Computed values

1. Ge2TeSe [P21/m]: optB86b-vdW volume per atom 25 Å^3/atom
2. Sc4Zr3Ta4C8 [C2/m]: r2SCAN meta-GGA volume per atom 15 Å^3/atom
3. Cu2InGaS4 [I-4]: r²SCAN+rVV10 volume per atom 20 Å^3/atom
4. Al2O3 [P21/c]: r2SCAN meta-GGA volume per atom 9 Å^3/atom; vs lab value: Al2O3 (R-3c): volume = 8.47 Å³/atom (diffraction)
5. GdCrAs30Te16Se32 [Cm]: r²SCAN+rVV10 volume per atom 26 Å^3/atom
6. NaHf12Ru10Bi4 [P4/mmm]: r2SCAN meta-GGA volume per atom 20 Å^3/atom
7. KNaNb2O6 [Amm2]: r2SCAN meta-GGA volume per atom 13 Å^3/atom
8. Zr2Au3Al4 [Cmce]: r2SCAN meta-GGA volume per atom 18 Å^3/atom
9. AcTh2Ru3 [Pmmn]: r2SCAN meta-GGA volume per atom 23 Å^3/atom
10. BaRu2Sb2 [I4/mmm]: r²SCAN+rVV10 volume per atom 24 Å^3/atom
11. Ba12Ni2Bi5Te [Pm]: r²SCAN+rVV10 volume per atom 40 Å^3/atom
12. MoSb2S [P21/m]: r2SCAN meta-GGA volume per atom 25 Å^3/atom; vs lab value: MoSb2S (C2/m): volume = 23.48 Å³/atom (diffraction)
13. Hf3C2N [P-3m1]: r2SCAN meta-GGA volume per atom 12 Å^3/atom
14. Cs3TiS3 [C2/m]: r2SCAN meta-GGA volume per atom 36 Å^3/atom
15. Zr3B4Bi2 [P-3m1]: r²SCAN+rVV10 volume per atom 16 Å^3/atom
16. Zr6ZnSb2 [P-62m]: r2SCAN meta-GGA volume per atom 22 Å^3/atom
17. Ga8SbAs7 [C2]: r2SCAN meta-GGA volume per atom 23 Å^3/atom
18. K2Ni3S4 [Fmmm]: r2SCAN meta-GGA volume per atom 21 Å^3/atom; vs lab value: K2Ni3S4 (Fddd): volume = 20.80 Å³/atom (diffraction)
19. ScHf5O11(OH) [P21/c]: r2SCAN meta-GGA volume per atom 11 Å^3/atom
20. FeNiSi4 [I41/amd]: r2SCAN meta-GGA volume per atom 13 Å^3/atom
21. austenitic Ni2MnGa: GGA-PBEsol volume per atom 12 Å^3/atom
22. Ba16Hf8S35 [P1]: r²SCAN+rVV10 volume per atom 27 Å^3/atom
23. InMo6Se2S6 [R-3]: r2SCAN meta-GGA volume per atom 19 Å^3/atom
24. UPt4Au [F-43m]: r2SCAN meta-GGA volume per atom 18 Å^3/atom
25. PdPtSe2 [P42/m]: r2SCAN meta-GGA volume per atom 20 Å^3/atom
26. beta-HfNBr: r2SCAN meta-GGA volume per atom 19 Å^3/atom; vs lab value: HfNBr (Pmmn): volume = 21.12 Å³/atom (diffraction)
27. TiSnWO7 [P21/c]: r²SCAN+rVV10 volume per atom 11 Å^3/atom
28. K2Pb2O3 [I213]: r²SCAN+rVV10 volume per atom 21 Å^3/atom; vs lab value: volume = 21.31 Å³/atom (diffraction)
29. GdSnTaO6 [P21/c]: r2SCAN meta-GGA volume per atom 13 Å^3/atom
30. cubic perovskite AgNiF3 [Pm-3m]: r2SCAN meta-GGA volume per atom 12 Å^3/atom
31. InTaN2 [Pbca]: r2SCAN meta-GGA volume per atom 18 Å^3/atom
32. Ba4Sc6O13 [Iba2]: r2SCAN meta-GGA volume per atom 15 Å^3/atom